Within r²SCAN, TiCoAl2 (#123) is found to have an average volume per atom of 14.2 A^3/atom. NbAsO5 (#85) was studied in r2SCAN+rVV10, where its average volume per atom equals 12.3 A^3/atom. Within HSEsol, Ru5Ni (#187) is found to have an average volume per atom of 12.6 A^3/atom. β-BeO was studied in PET-OMAD-S (machine-learned potential), where its average volume per atom equals 7.1 A^3/atom. Experimentally, BeO (P42/mnm) has a volume of 6.97 Å³/atom (diffraction). CrSe2 (Pa-3) was studied in r2SCAN+rVV10, where its average volume per atom equals 18.8 A^3/atom. Na2In4I3Cl3 (#5) was studied in PET-OMat-S (machine-learned potential), where its average volume per atom equals 34.4 A^3/atom. Within GGA-PBEsol, Mg2Ge4S3Se3 (Cm) is found to have an average volume per atom of 20.1 A^3/atom. Within r2SCANh, CaTa2O6 (#123) is found to have an average volume per atom of 13.3 A^3/atom. As measured, CaTa2O6 (Pnma) has a volume of 12.41 Å³/atom (diffraction). KLu2FeO6 (#148) was studied in HSE, where its average volume per atom equals 13.7 A^3/atom. Within PET-MAD-S 1.6 (machine-learned potential), AgY2Sc (#123) is found to have an average volume per atom of 26.6 A^3/atom. Within PET-OMat-S (machine-learned potential), WMoTaC3 (P-6) is found to have an average volume per atom of 10.8 A^3/atom. HgCd3STe3 (#38) was studied in Stillinger-Weber (force field), where its average volume per atom equals 31.5 A^3/atom. Within HSE, Y3Sc2GaN6 (#65) is found to have an average volume per atom of 12.8 A^3/atom. CrRh2Sn (I4/mmm) (+2% uniaxial strain along [110]) was studied in HSE03, where its average volume per atom equals 15.3 A^3/atom. Within PET-OMat-S (machine-learned potential), RhCo4 (#166) is found to have an average volume per atom of 11.7 A^3/atom. Within PET-OMAD-S (machine-learned potential), Y2ZnAl (#123) is found to have an average volume per atom of 22.3 A^3/atom. Y3PdZn2 (#164) was studied in LDA, where its average volume per atom equals 20.7 A^3/atom. Within mBEEF, Rb2MgCdF6 (Fm-3m) is found to have an average volume per atom of 15.6 A^3/atom. SnTe (#194) was studied in MS1, where its average volume per atom equals 39.7 A^3/atom. Experiment gives SnTe (Fm-3m) a volume of 31.45 Å³/atom (diffraction). BaSrLaRuO6 (#146) ([11-20] axis strained uniaxially by -1.5%) was studied in r²SCAN (remark: not the ground state), where its average volume per atom equals 15.2 A^3/atom. Within MACE-MPA-0 (machine-learned potential), CaNiCuSi2 (#119) is found to have an average volume per atom of 15.9 A^3/atom. Within r²SCAN, LiBSe2 (#122) is found to have an average volume per atom of 17.8 A^3/atom. Within optPBE-vdW, HfZrSi2O8 (I-4) (+1.2% biaxial strain in the (001) plane) is found to have an average volume per atom of 10.2 A^3/atom. Within r²SCAN, Ca2MgNBi (P4/mmm) is found to have an average volume per atom of 21.3 A^3/atom.